First-principles data

With r²SCAN, we obtain for a (211) slab of LaAlO$_3$ in Imma a surface energy per unit area of 1.64 J m⁻².

Calculations on BaCu$_2$Se$_2$ in I4/mmm with r²SCAN yield a total magnetic moment per atom of 0.00 μ_B/atom.

Calculations on Cd$_2$ZnAs$_6$ in F222 with r2SCAN+rVV10 yield a theoretical density of 5.78 g/cm^3, an energy relative to the most stable decomposition products of 26 meV/atom and an energy of cohesion of 2.65 eV per atom.

Calculations on the (210) surface of cubic GeTe in Fm-3m with r2SCAN+rVV10 (remark: perhaps lowered by a distortion) yield a surface energy per unit area of 0.41 J m⁻².

Calculations on Ra$_3$GaN$_3$ in Pnma with HSE yield a calculated E$_g$ of 1.03 eV.

Calculations on (SF$_3$)(BF$_4$) in P23 with BSE on r2SCAN yield a S K-edge XLD of 0.00 Mb and an energy of the first S K-edge peak below the conduction band minimum (BSE) of 7.8 eV.

Calculations on ZnBeS$_2$ in R3m with HSE yield a calculated smallest direct gap of 4.53 eV.

With GGA-PBEsol, we obtain for Ti$_2$Ge in I4/mmm a total magnetic moment per atom of 0.00 μ_B/atom.

Calculations on a (110) slab of thortveitite-type Sc$_2$Ge$_2$O$_7$ with r2SCAN+rVV10 yield a surface energy per unit area of 1.13 J m⁻².

Calculations on PdH in Fm$\bar{3}$m with r²SCAN yield a heat of formation of -0.06 eV per atom.

With r2SCAN+rVV10, we obtain for N-phase NaNbO$_3$ a theoretical density of 4.60 g/cm^3, an energy relative to the most stable decomposition products of -51 meV/atom and an energy of cohesion of 6.07 eV per atom. As measured, NaNbO3 (orthorhombic, Pbcm) has a density of 4.55 g/cm³.

Calculations on BeTi(BO$_3$)$_2$ in R$\bar{3}$ with r²SCAN yield an atomic volume of 8.0 Å³/atom.

With r²SCAN, we obtain for Ga$_3$AlO$_6$ in R3 a B$_0$ of 240 GPa.

Calculations on Ca$_4$Tm$_2$Pb$_2$CO in P4/mmm (gap: HSE06, wavelength: 365, period: 100, width: 30, height: 150) with Meep, on r2SCAN yield an extinction ratio of the wire-grid polariser at a wavelength of 365 nm of 32.3 dB and a transmittance of the wire-grid polariser at a wavelength of 365 nm of 64 %.

Calculations on the (110) surface of PtSn2O6 in P42/mnm with r²SCAN yield a surface energy per unit area of 1.44 J m⁻².

With at 0 K, r2SCAN, we obtain for BaTiSi$_2$O$_7$ in P4bm a max. clamped EO coefficient r$_{ij}$ of 9.96 pm/V, a maximum clamped electro-optic figure of merit n³r of 57.3 pm/V and a maximum clamped EO figure of merit n³r/ε$_r$ (ε$_r$ in the field direction) of 6.76 pm/V.

Calculations on Ag$_2$Sc$_3$AsTe$_4$ in R$\bar{3}$m with r2SCAN+rVV10, Reuss's bound at 300 K yield a r2SCAN+rVV10 bulk modulus (Reuss average) at room temperature of 61.1 GPa.

With r²SCAN, we obtain for PbSn2O6 in P21/c a heat of formation of -1.55 eV per atom.

With r²SCAN, we obtain for Zn$_2$SiO$_4$ in Fddd a total magnetic moment per atom of 0.00 μ_B/atom.

With r²SCAN, we obtain for KBaPb$_2$Hf$_2$TiTaS$_{12}$ in P1 an atomic volume of 22.8 Å³/atom.

With r2SCAN+rVV10, we obtain for PtScTe in P4/nmm an atomic volume of 21.4 Å³/atom.

Calculations on PbSbSeSF in C2/m with HSE06+D3 yield a total magnetic moment per atom of 0.00 μ_B/atom.

With r²SCAN, we obtain for LiGa2F6 in P42/mnm a total magnetic moment per atom of 0.00 μ_B/atom.

With B3LYP, we obtain for NaScTi$_{15}$O$_{32}$ in Pmm2 a low-frequency dielectric constant of 24.8.

Calculations on spinel CaIn$_2$S$_4$ with HSEsol yield an atomic volume of 24.1 Å³/atom. As measured, it has a volume of 22.33 Å³/atom (diffraction).

With r2SCAN+rVV10, we obtain for wurtzite-derived CdSnN$_2$ an atomic volume of 15.5 Å³/atom.

With HSE, we obtain for MoBO3 in No. 167 (temperature: 300) a Γ$_{4ph}$/Γ$_{total}$ of heat-carrying modes (300 K, BTE, HSE06) of 3.1 %, a phonon MFP at 50% of cumulative κ$_L$ at room temperature from the HSE06 Boltzmann transport equation of 89.4 nm and a Δκ$_L$/κ$_L$ from natural to isotopically pure composition (HSE06, 300 K) of 7.6 %.

Calculations on Ga2Te5 in I4/m (temperature: 300) with HSE06+D3 yield a κ$_L$,c (300 K, BTE, HSE06) of 3.80 W/(m K).

With HSE, we obtain for Sc$_2$Pt$_2$BiSb in P$\bar{4}$m2 a calculated smallest direct gap of 0.52 eV, a calculated band-gap energy (incl. SOC) of 0.34 eV, a theoretical density of 10.27 g/cm^3 and an energy relative to the most stable decomposition products of 2 meV/atom.

Calculations on PrCuO2 in R-3m with r2SCANh yield a theoretical density of 5.57 g/cm^3 and an energy relative to the most stable decomposition products of 19 meV/atom.

With r²SCAN, we obtain for Re$_3$CoOs in Pmma (remark: the magnetic order is undecided) a total magnetic moment per atom of 0.06 μ_B/atom.

Calculations on LiNiSi in Pnma with r²SCAN yield a calculated E$_g$ of 0.00 eV.